{"formula": "Ta2AlC MAX phase", "sg": "P63/mmc", "case": "-3% biaxial strain in the (11-20) plane", "xc": "DFT-r2SCAN", "lattice strain Δd/d0 of the (11-20) planes [%]": 2.460}
{"formula": "PtCu3", "sg": "Pm-3m", "case": "+1.2% biaxial strain in the (001) plane", "xc": "DFT-PBEsol", "calculated Eg [eV]": 0.00, "experimental value": "unstrained PtCu3 (ordered L1_2, Pm-3m): band gap 0 eV (metallic, no gap)"}
{"formula": "NaMgBN2", "sg": "I-4m2", "xc": "DFT-PBEsol", "static εr": 6.0}
{"formula": "Ti2CuPb", "sg": "P4/mmm", "xc": "AM05", "near-Fermi-level density of states (DOS, window half-width ≈ 0.2 eV) [states/eV per atom]": 1.058, "⟨vF⟩ [10⁵ m/s]": 2.940}
{"formula": "rhombohedral Al2InN4Sc", "sg": "R3m", "case": "under biaxial strain of +1.5% in the (0001) plane, other dimensions fixed", "xc": "DFT-PBEsol", "strain energy [meV per atom]": 7.442, "average in-plane stress (σxx + σyy)/2 (tensile > 0) [GPa]": 7.977}
{"formula": "2H-Si", "case": "+0.5% uniaxial strain parallel to [0001]", "xc": "DFT-PBEsol", "volume per atom [A^3/atom]": 20.1, "experimental value": "unstrained Si (Fd-3m): volume 20.02 Å³/atom (298 K, diffraction)"}
{"formula": "cubic AlIrNbNi", "sg": "F-43m", "xc": "DFT (LDA)", "near-Fermi-level density of states (DOS, window half-width ≈ 0.2 eV) [states/eV per atom]": 1.091, "⟨vF⟩ [10⁵ m/s]": 2.183}
{"formula": "rhombohedral F6NiRh", "sg": "R-3", "case": "under biaxial strain of +1.2% in the (0001) plane", "xc": "PET-OMat-S (machine-learned potential)", "remark": "without LO-TO splitting", "highest phonon wavenumber at q = 0 (without LO–TO splitting) [cm^-1]": 590}
{"formula": "tetragonal As2BiGa4P", "sg": "I-4", "case": "under biaxial strain of +1.6% in the (110) plane, other dimensions fixed", "xc": "DFT-r2SCAN", "strain energy [meV per atom]": 6.032, "average in-plane stress (σxx + σyy)/2 (tensile > 0) [GPa]": 2.417}
{"formula": "K2LiAs", "sg": "R3m", "xc": "TASK", "CBM effective mass [m_0]": 0.31}
{"formula": "cubic BaCaFeSe6Sr", "sg": "F-43m", "xc": "mBEEF", "volume per atom [A^3/atom]": 27.7}
{"formula": "monoclinic GaIn2N4Sc", "sg": "C2/m", "case": "under biaxial strain of +3% in the (010) plane, other dimensions fixed", "xc": "DFT-r2SCAN", "average in-plane stress (σxx + σyy)/2 (tensile > 0) [GPa]": 11.96}